Computed values

gamma-TeO2 (space group P212121) by r2SCAN => formation energy -1.06 eV per atom; vs experimental value: TeO2 (P43212): formation enthalpy = -322.7 kJ/mol (298.15 K)
TlLaTe2 (space group Fm-3m) by r²SCAN+rVV10 => cell volume per atom 31.4 Å³ per atom
CeRh2Al5 (space group Immm) by PBE => ρ 5.54 g/cm^3, energy relative to competing phases 87 meV atom⁻¹, cohesive energy per atom 4.86 eV per atom, density of states at the Fermi energy 0.87 per eV per atom
YMgNi4 (space group F-43m) by r2SCAN => shear elastic modulus 63 GPa, Young's modulus 163 GPa
beta2-Na2UF6 by r²SCAN+U => maximum local magnetic moment 1.67 Bohr magnetons, magnetic polarization J 0.00 T
SrMoO3 (space group Imma) by r2SCAN => cell volume per atom 12.6 Å³ per atom
La2Os2Be2I (space group I4/mmm) by r²SCAN+rVV10 => cell volume per atom 22.6 Å³ per atom
La4Sb3O4 (space group Amm2) by r²SCAN+rVV10 => ρ 6.39 g/cm^3, cohesive energy per atom 6.06 eV per atom, density of states at the Fermi energy 0.13 per eV per atom
Ba2Lu2Hf2O9 (space group P3) by HSE06 => formation energy -3.46 eV per atom
BiXeBr3 (space group I4132) by r²SCAN+rVV10 => cell volume per atom 39.3 Å³ per atom
K2NiSb2 (space group Cmcm) by HSE06 with spin-orbit coupling => HSE06 direct–fundamental gap difference including SOC 0.11 eV, HSE06 band gap reduction due to spin-orbit coupling 0.00 eV
LiMnPdSn (space group F-43m) by r2SCAN => formation energy -0.49 eV per atom